DFT results

Calculations on thorianite (ThO2) with PBEsol yield a ΔEf of -3.96 eV/atom. In experiments on it, the formation enthalpy is -1226.4 kJ/mol (fluorite, 298 K, combustion calorimetry). Calculations on A15 GaCr3 with MS2 yield a ΔEf of 0.08 eV/atom. Measurements on it find a formation enthalpy of -47.1 kJ/mol (give or take 0.019, by high-temperature direct synthesis calorimetry). Calculations on A-type Ce2O3 with vdW-DF-cx yield a ΔEf of -3.38 eV/atom. As measured, Ce2O3 (P-3m1) has a formation enthalpy of -435 kcal/mol (La2O3 type, 298 K). With PBE, we obtain for ferberite (FeWO4) (space group P2/c) a ΔEf of -1.77 eV/atom. When FeWO4 (P2/c) is measured, the formation enthalpy is -1190 kJ/mol, or -2.0556 eV/atom (298 K). With BLYP, we obtain for colquiriite AlCaLiF6 a ΔEf of -3.74 eV/atom. With PBE+D3, we obtain for scheelite-type GdLiF4 a ΔEf of -3.75 eV/atom. Calculations on hexagonal La2O3 (space group P-3m1) with revTPSS yield a ΔEf of -3.44 eV/atom. Experimentally, La2O3 (P-3m1) has a formation enthalpy of -428.6 kcal/mol (hexagonal, 298 K). With BEEF-vdW, we obtain for ZnCu2GeSe4 (space group I-4, tetragonal) a ΔEf of -0.36 eV/atom. With PBE, we obtain for Cs2SnI6 (space group Fm-3m) a ΔEf of -0.93 eV/atom. With PET-MAD (a learned potential that was trained on r2SCAN), at its own relaxed structure and not DFT's, we obtain for B2 RuAl (space group Pm-3m) a ΔEf of -0.71 eV/atom. Measurements on it find a formation enthalpy of -124 kJ/mol (give or take 0.017, by direct synthesis calorimetry). Calculations on orthorhombic AlYO3 with LDA yield a ΔEf of -3.74 eV/atom. In the lab, AlYO3 (Pnma) shows a formation enthalpy of -1813.4 kJ/mol (perovskite, 298 K). With rVV10, we obtain for TiBa2O4 (space group P21/c, monoclinic) a ΔEf of -3.24 eV/atom. Experiment gives TiBa2O4 (P21/c) a formation enthalpy of -2243 kJ/mol. Calculations on Ag2KSbS3 (space group P-1, triclinic) with BLYP yield a ΔEf of -0.50 eV/atom. Calculations on HfRh (space group Pm-3m) with OFR2 yield a ΔEf of -0.82 eV/atom. Experiment gives it a formation enthalpy of -191.6 kJ/mol, or -0.9929 eV/atom (experimental value quoted from Topor and Kleppa). With HSE06, we obtain for rutile MnF2 (space group P42/mnm, tetragonal) a ΔEf of -2.92 eV/atom. As measured, it has a formation enthalpy of -190 kcal/mol (298 K). With optB86b-vdW, we obtain for EuKSiS4 (space group P21, monoclinic) a ΔEf of -1.37 eV/atom.